DFT results

When GaSCl (Pnnm) is calculated with r2SCAN+D4, the net magnetic moment is 0.00 μB per atom.
We ran r2SCAN+rVV10 on Na2LiPO4 (I-42m) and found that its formation energy is -2.39 eV per atom.
When Tb3CuGeO7 (P63) is calculated with r2SCAN, the electronic permittivity is 4.47, the lowest optical vibration at Γ is 72 cm⁻¹, the highest vibration at Γ, with the longitudinal shift is 807 cm⁻¹ and the mean frequency of the polar vibrations is 190 cm⁻¹.
When Sr3Sn2O3Te3 (R3m) is calculated with r2SCAN, the formation energy is -1.85 eV per atom.
When YFe2Al2 (I4/mmm) is calculated with r2SCAN, the largest atomic moment is 2.36 μB, the magnetisation is 0.00 T, the size of the spin polarisation at Fermi level is 0.0 % and the lead of parallel spins over the best other order is -57 meV per magnetic atom.
We ran r2SCAN, of the electrons alone, at long wavelengths on La4Ti3O12 (R-3) and found that its refractive index is 2.345 and its birefringence is 0.151.
When LiCaSb (P-62m) (carriers: both) is calculated with a calculation of masses (PBEsol's bands fitted to HSE06's, with spin-orbit coupling), the least vertical distance from the electrons' band to the next, near its edge, in HSE06 is 0.02 eV, the mean hole mass in HSE06 is 0.40 mₑ, the hole mass in HSE06, in the lightest direction is 0.25 mₑ, the hole mass in HSE06, in the heaviest direction is 0.57 mₑ, the density-of-states mass of the holes in HSE06 is 0.39 mₑ and the assured density-of-states mass of the holes in HSE06 is 0.39 mₑ.
When K3InP2 (Ibam) is calculated with an independent-particle absorption spectrum (r2SCAN+rVV10, shifted to HSE06's gap), the electronic permittivity by independent particles is 6.12, the spread of the onset of absorption between polarisations is 0.13 eV and the calculated height of the onset of absorption above the band gap is 0.16 eV.
We ran r2SCAN on CdHf(CN2)3 (P-6c2) and found that its electronic permittivity is 3.94, its lowest optical vibration at Γ is 25 cm⁻¹ and its highest vibration at Γ, with the longitudinal shift is 2274 cm⁻¹.
When BaAu2GeS4 (I222) is calculated with r2SCAN, the electronic permittivity is 6.26.
When CsBi3Se5 (Pnma) is calculated with r2SCAN, of the electrons alone, at long wavelengths, the birefringence is 0.581 and the refractive index is 3.265.
When Sr3Si2As4 (C2/c) is calculated with Boltzmann equation in r2SCAN+rVV10, the mean lattice thermal conductivity at 300 K by the Boltzmann equation in r2SCAN is 3.64 W/(m K), the lattice thermal conductivity in its worst direction at 300 K by the Boltzmann equation in r2SCAN is 3.08 W/(m K), the share of the lattice thermal conductivity that is tunnelling between modes at 300 K by the Boltzmann equation in r2SCAN is 6 %, the mean width of the phonons, as a share of their frequency, at 300 K by the Boltzmann equation in r2SCAN is 1.0 %, the ratio of the best direction's lattice thermal conductivity to the worst's at 300 K by the Boltzmann equation in r2SCAN is 1.42 and the lattice thermal conductivity in r2SCAN with dispersion forces at 300 K in grains of 50 nm is 2.1 W/(m K).
When AlSiS4 (C2/m) is calculated with r2SCAN, the density is 2.28 g/cm³, the energy above competing phases is 83 meV/atom and the cohesive energy is 4.16 eV/atom.
When TlSbTe2 (R-3m) is calculated with r2SCAN+rVV10, the volume is 33.4 Å³ per atom. As measured, it has a volume of 32.93 Å³/atom (diffraction).
When CsBa2AsH2 (P-3m1) is calculated with r2SCAN+D3, the net magnetic moment is 0.00 μB per atom.
When Mg3P2 (P-3m1) is calculated with r2SCAN+rVV10, the lowest optical vibration at Γ is 155 cm⁻¹ and the highest vibration at Γ, with the longitudinal shift is 424 cm⁻¹.
When CsCuO2 (Cmcm) is calculated with r2SCAN+rVV10, the formation energy is -1.17 eV per atom.
When ε-CoSi is calculated with r2SCAN, from the Fermi surface, the mean plasma frequency is 0.88 eV.
When LiTi2Al5 (P4/mmm) is calculated with r2SCAN, the formation energy is -0.37 eV per atom.
When Hf4PtAg (P4/mmm) is calculated with r2SCAN, the formation energy is -0.45 eV per atom.
We ran r2SCAN on Li4Pd2HF (P3m1) and found that its volume is 10.9 Å³ per atom.
We ran r2SCAN on Ru3Al2 (I4/mmm) (remark: the magnetic order is undecided) and found that its largest atomic moment is 0.28 μB, its magnetisation is 0.00 T, its size of the spin polarisation at Fermi level is 0.0 % and its lead of parallel spins over the best other order is -2 meV per magnetic atom.
We ran r2SCAN on HfAu (P4/nmm) and found that its resistivity at 300 K is 15.9 μΩ cm.
We ran DD-RSH-CAM with spin-orbit coupling on Rb2TlI3 (P-3m1) and found that its calculated excess of the least direct gap over the band gap by DD-RSH-CAM is 0.04 eV.
When BaPbSnO3 (P21/m) is calculated with r2SCAN, the calculated band gap is 1.31 eV.
When CsIr2Bi2 (I4/mmm) (wavelength: 560, thickness: 10) is calculated with r2SCAN, from the optical spectrum, the plasma energy of the free electrons is 3.01 eV.
We ran r2SCAN on La2MgO4 (I4/mmm) (remark: without LO-TO splitting) and found that its highest zone-center phonon frequency is 715 cm⁻¹.
When Na3NbO4 (I-42m) is calculated with r2SCAN, the density is 2.96 g/cm³, the energy above competing phases is 69 meV/atom and the cohesive energy is 5.00 eV/atom. When Na3NbO4 (cubic) is measured, the density is 3.83 g/cm³.
When Ba4CdSn6 (P-6m2) is calculated with PBE, the volume is 37.3 Å³ per atom.
We ran r2SCAN on SrCa3Pd (R3m) and found that its density is 2.67 g/cm³ and its cohesive energy is 2.67 eV/atom.
When MgPd2Sn (I4/mmm) is calculated with r2SCAN, the share of sunlight that a flat surface absorbs is 31 %, the plasmonic quality −ε1/ε2 at 633 nm is 1.00, the reflectance at 633 nm is 61 %, the transmittance of daylight through a film 10 nm thick is 51 %, the contrast of the reflectance between polarisations at 633 nm is 2 points and the ratio of the second-greatest to the greatest of the three principal plasma energies is 1.
We ran r2SCAN+rVV10 on BiTaF6 (C2/m) and found that its formation energy is -2.96 eV per atom.